Simulation summary

TaNbSiTe4 (P2_1/c, monoclinic), temperature: 300 by r²SCAN+rVV10 => c-axis lattice thermal conductivity at room temperature from the Boltzmann transport equation with r2SCAN 17.54 W/(m K)
ordered Ga0.5Al0.5Ge0.5Si0.5As (P3m1, trigonal), temperature: 300 by r2SCAN meta-GGA => c-axis lattice thermal conductivity at room temperature from the Boltzmann transport equation with r2SCAN 37.49 W/(m K)
MgSnP2 (I-42d, tetragonal), temperature: 300 by r²SCAN+rVV10 => c-axis lattice thermal conductivity at room temperature from the Boltzmann transport equation with r2SCAN 20.36 W/(m K)
La4YbSi3O13 (P6_3, hexagonal), temperature: 300 by r2SCAN meta-GGA => c-axis lattice thermal conductivity at room temperature from the Boltzmann transport equation with r2SCAN 1.76 W/(m K)
WB6O12 (R-3, rhombohedral), temperature: 300 by r2SCAN meta-GGA => c-axis lattice thermal conductivity at room temperature from the Boltzmann transport equation with r2SCAN 3.02 W/(m K)
Be7SnTe8 (P3m1, trigonal), temperature: 300 by r²SCAN+rVV10 => c-axis lattice thermal conductivity at room temperature from the Boltzmann transport equation with r2SCAN 2.64 W/(m K)
AlAsO4 (aluminum arsenate) (Cmmm, orthorhombic), temperature: 300 by r2SCAN meta-GGA => c-axis lattice thermal conductivity at room temperature from the Boltzmann transport equation with r2SCAN 69.00 W/(m K)
HfSiO4 (hafnium silicate) (I4_1/amd, tetragonal), temperature: 300 by r2SCAN meta-GGA => c-axis lattice thermal conductivity at room temperature from the Boltzmann transport equation with r2SCAN 21.63 W/(m K) [measured: thermal conductivity = 11 W/(m K) (polycrystal, 295 K)]
Cu4TiSe4 (R3m, rhombohedral), temperature: 300 by r2SCAN meta-GGA => c-axis lattice thermal conductivity at room temperature from the Boltzmann transport equation with r2SCAN 1.60 W/(m K)
GeSi8C9 (I-4m2, tetragonal), temperature: 300 by r2SCAN meta-GGA => c-axis lattice thermal conductivity at room temperature from the Boltzmann transport equation with r2SCAN 217.73 W/(m K)
RbSr10SnSb9 (Iba2, orthorhombic), temperature: 300 by r²SCAN+rVV10 => c-axis lattice thermal conductivity at room temperature from the Boltzmann transport equation with r2SCAN 0.42 W/(m K)
RbK2InAs2 (Ibam), temperature: 300 by r²SCAN+rVV10 => c-axis lattice thermal conductivity at room temperature from the Boltzmann transport equation with r2SCAN 0.70 W/(m K)
ordered GaSb0.5P0.5 (I-42d, tetragonal), temperature: 300 by r2SCAN meta-GGA => c-axis lattice thermal conductivity at room temperature from the Boltzmann transport equation with r2SCAN 25.95 W/(m K)
SrZrN2 (R-3m), temperature: 300 by r2SCAN meta-GGA => c-axis lattice thermal conductivity at room temperature from the Boltzmann transport equation with r2SCAN 3.66 W/(m K)
HgAsP (Pna2_1, orthorhombic), temperature: 300 by r²SCAN+rVV10 => c-axis lattice thermal conductivity at room temperature from the Boltzmann transport equation with r2SCAN 1.30 W/(m K)
KNaGa2Sb8 (Pmn21), temperature: 300 by r²SCAN+rVV10 => c-axis lattice thermal conductivity at room temperature from the Boltzmann transport equation with r2SCAN 0.39 W/(m K)